First-principles data

compound  symmetry  method  result  lab value
LiBaCl3  Cmcm  r2SCAN+rVV10  magnetic moment 0.0 μB per atom  -
HZO  P$\bar{4}$m2  HSE06  volume 11 Å³ per atom  -
SrOs2O6  R32  r2SCAN linear response  magnon bandwidth by linear response 297 meV; Curie-Weiss temperature by linear response -674 K; magnon speed by linear response 94.5 km/s  -
Cs$_2$Fe$_2$O$_3$Se  Pnc2  r²SCAN  largest atomic moment 3.38 μB; magnetisation 0.00 T; lead of parallel spins over the best other order -518 meV per magnetic atom  -
iron(III) selenide  C2/m  r²SCAN  volume 26 Å³ per atom  -
HoPd4Au2Hg  I4/mmm, No. 139  vdW-DF3-opt2  formation energy -0.6 eV per atom  -
copper(II) chloride  Cc  r²SCAN  volume 22 Å³ per atom  CuCl2 (C2/m): volume 21.92 Å³/atom (diffraction)
Mg(OH)$_2$·H$_2$O  C2  r2SCAN+rVV10  formation energy -1.6 eV per atom  -
Li$_3$LuO$_3$  P2$_1$/c  HSEsol  formation energy -2.6 eV per atom  -
cesium antimonide  Pm$\bar{3}$m  HSE06  calculated band gap 0.0 eV  Cs3Sb (cubic, approximately NaTl type): band gap 1.6 eV (p-type)
NaCo2O4  Pmm2, No. 25  r2SCAN+U  volume 11 Å³ per atom  -
Dy$_3$InC  Pm$\bar{3}$m  r2SCAN+rVV10  volume 23 Å³ per atom  -
Si$_2$O$_3$F$_2$  Fdd2  PBE  formation energy -2.9 eV per atom  -
BaPtF4  I4/mcm  PBE  volume 18 Å³ per atom  -
As2TeSe2  Cmc21  r2SCAN+rVV10  density 4.95 g/cm³; energy above competing phases 39 meV/atom; cohesive energy 2.86 eV/atom  -
CsRbFe$_2$O$_4$  P2$_1$  r2SCAN+U  volume 18 Å³ per atom  -
TlPt$_2$S$_3$  R$\bar{3}$m  DD-r2SCANH with spin-orbit coupling  excess of the least direct gap over the band gap by DD-r2SCANH 0.00 eV  -
Ag$_3$Sb  Pmma  r²SCAN  volume 20 Å³ per atom  Ag3Sb (Pmm2): volume 18.93 Å³/atom (diffraction)
RbKGa3  I4/mmm  r²SCAN  bulk modulus 25 GPa  -
Ag$_2$CdSnSe$_4$  Pmn2$_1$  r2SCAN+rVV10  calculated band gap 0.2 eV  -
Ni$_3$In$_2$  R$\bar{3}$m  r²SCAN  density 8.93 g/cm³; energy above competing phases 29 meV/atom; cohesive energy 3.90 eV/atom; states at Fermi level 0.47 per eV per atom  -
CoPS  Pca21  PBEsol, Reuss's bound at 300 K  Reuss bulk modulus at 300 K by PBEsol 172.1 GPa  -
LaBr2Cl  P21/m  HSE06  calculated least direct gap 4.82 eV  -
Cs2AgGdCl6  Fm-3m  r²SCAN  shear modulus 10 GPa; Young's modulus 27 GPa  -